First-principles data

compound; space group; case; method; remark; result; observed
MgY2Ni9; No. 160; -; DFT-r2SCAN; -; "a-axis lattice constant 4.873 Å; length of lattice vector c 23.78 Å; density 7.439 g/cm^3; average distance from each atom to its closest neighbor 2.511 Å; average distance d_avg from Y to the 15 nearest atoms 2.947 Å"; -
KCuZrSe3; Cmcm; -; DFT-r2SCAN; -; "a-axis lattice constant 3.899 Å; b lattice parameter 14.68 Å; length of lattice vector c 10.21 Å"; a = 3.874, b = 14.506, c = 10.159 Å (single crystal, 113 K, single-crystal X-ray diffraction, on the paper's own axes)
La5PtZn4; No. 123; -; PET-OMat-S (machine-learned potential); -; average volume per atom 26 Å^3/atom; -
InGa2AlAs4; No. 121; lead-on-gallium substitution (Pb_Ga), 1 out of 10; LDA+SOC; doubtful: it includes the strain energy of another functional's geometry; substitution energy 1.7 eV; -
La2Pt8P; Cm; neutral La vacancy, 33-atom cell, from the pure elements; DFT-HSE06; doubtful: it includes the strain energy of another functional's geometry; E_f 6.0 eV; -
InGeTe; No. 166; ultrathin sheet, number of layers: 1; r²SCAN+D3(BJ); -; cleavage energy 0.3 J m-2; -
YCuPbS3; No. 62; tin-on-lead substitution (Sn_Pb), 1 out of 8; DFT-r2SCAN; -; substitution energy 0.7 eV; -
Cd2OSe; I-42d; (110) surface, 7.9 Å film; r²SCAN+D4; -; valence band maximum below the vacuum level 5.8 eV; -